DFT results

| Formula | Symmetry | System | Functional | Remark | Cell volume per atom [Å3/atom] | experimental value |
|---|---|---|---|---|---|---|
| Ti3Ir2NiIn2Si | Amm2 | - | r2SCAN | - | 16 | - |
| Se1 V3 | No. 121 | - | HISS | - | 13 | - |
| elemental fluorine (F) | No. 12 | - | PET-MAD-S 1.6+D3(BJ) (machine-learned potential) | - | 15 | - |
| Ag1 C1 Sc2 Sn1 | No. 123 | - | r2SCAN | - | 18 | - |
| Cd6 O8 Ti1 | No. 225 | at 2 GPa | HSE06 | - | 13 | - |
| C16H8F6O6S2 | No. 2 | at 1.5 GPa | rVV10 | - | 10 | C16H8F6O6S2 (P-1) at ambient pressure: volume = 11.34 Å³/atom (100 K, diffraction) |
| Ge1 Pd2 Si1 | No. 26 | - | MACE-MPA-0 (machine-learned potential) | - | 16 | - |
| Re1 V8 | No. 139 | - | PBEsol | - | 13 | - |
| Co1 Ir3 | No. 139 | -1% uniaxial strain along [001] | LDA | doubtful | 13 | - |
| Bi1 In1 O8 Ta2 | No. 82 | - | GAM | - | 13 | - |
| α-TiAu | - | +0.8% uniaxial strain along [001] | PBEsol | - | 16 | unstrained TiAu (Pm-3m): volume = 17.23 Å³/atom (diffraction) |
| Ta4RuFe3 | P4/mmm | - | PBEsol | - | 14 | - |
| PtHg5 | P-62m | - | MACE-MPA-0 (machine-learned potential) | doubtful: it relaxed to a cell whose proportions differ from the given one's by over 8% | 23 | - |
| MgNi4Zn3 | P4/mmm | - | r2SCAN | - | 12 | - |
| bcc argon | No. 229 | - | rVV10 | - | 35 | - |
| In3AlP3As | Cm | -1.2% biaxial strain in the (010) plane | PBEsol | - | 24 | - |
| Al1 Rh4 Sc2 Zn1 | No. 123 | - | vdW-DF3-opt1 | - | 15 | - |
| N1 Ta1 W1 | No. 129 | - | OFR2 | - | 12 | - |
| Ag1 Cu2 O10 S2 | No. 12 | - | PBEsol | - | 12 | - |
| Co2 Ni1 W1 | No. 123 | - | LDA | - | 11 | - |
| Al5 Co1 Nb1 Ru5 | No. 119 | at 6 GPa | PET-MAD-S 1.6 (machine-learned potential) | - | 13 | - |
| Ir8 Nb1 | No. 139 | - | SevenNet-0 (machine-learned potential) | - | 15 | - |
| monoclinic CBr4 | C2/c | at 8 GPa | HSE06+D3(BJ) | - | 21 | CBr4 (C2/c) at ambient pressure: volume = 31.88 Å³/atom (diffraction) |
| Nb1 Pt3 | No. 221 | - | optB88-vdW | - | 16 | Nb1 Pt3 (P21/m): volume = 15.35 Å³/atom (diffraction) |
| CsCl-type lead monoselenide | - | at 4 GPa | MS-B86bl | - | 25 | PbSe (Fm-3m) at ambient pressure: volume = 28.45 Å³/atom (120 K, diffraction) |
| Ag3 Cu2 In2 Ni1 | No. 160 | at 20 GPa | PBEsol | - | 14 | - |
| LaPdAuSn2 | P4/nmm | +0.75% uniaxial strain along [110] | PBEsol | - | 23 | - |
| Al3 B2 Sb5 | No. 119 | -3% biaxial strain in the (001) plane | r2SCAN | - | 24 | - |
| Rh6CoNiAl8 | I4/mmm | +1.5% biaxial strain in the (001) plane | PET-MAD-S 1.6 (machine-learned potential) | - | 13 | - |
| HoNiBi | F-43m | - | r2SCAN | doubtful: the cells may be in different spin or electronic states, so their differences needn't come from the stated change | 23 | - |
| vacancy-ordered double perovskite cesium hexaiodotellurate(IV) | - | - | PBEsol | - | 43 | - |
| Lu2 Mo1 W1 | No. 99 | -3% biaxial strain in the (100) plane | r2SCAN | - | 21 | - |